Computed values

HISS run on hexagonal LiCdBO3, neutral Vac_{Cd}, 36-atom supercell (remark: doubtful: a hybrid seldom loses a moment, so this one has probably kept a false state from its start) finished: calculated largest eigenvalue gap in the neighborhood of the Fermi level = 3.027 eV, calculated E_gap (HOMO-LUMO) = 0.687 eV, net spin magnetization integrated over the cell = 0.000 μB, largest atomic spin magnetic moment = 0.579 μB
TASK run on Ga3Al3P4As2 [P3m1, trigonal] finished: calculated largest eigenvalue gap in the neighborhood of the Fermi level = 2.344 eV, calculated E_gap (HOMO-LUMO) = 2.344 eV
DFT (LDA) run on YScTi2O7 [C2] finished: calculated largest eigenvalue gap in the neighborhood of the Fermi level = 3.711 eV, calculated E_gap (HOMO-LUMO) = 3.711 eV
hybrid DFT (HSE06) run on β-HgS, Nb_{Hg}, site fraction 1/16 (remark: doubtful: the moment doesn't fit the electron count, so bands are partly filled on this k-mesh) finished: calculated largest eigenvalue gap in the neighborhood of the Fermi level = 0.532 eV, calculated E_gap (HOMO-LUMO) = 0.000 eV, net spin magnetization integrated over the cell = 2.75 μB, largest atomic spin magnetic moment = 1.382 μB; vs observed: HgS (F-43m): optical gap 0.54 eV (film, absorption edge from transmission and reflection)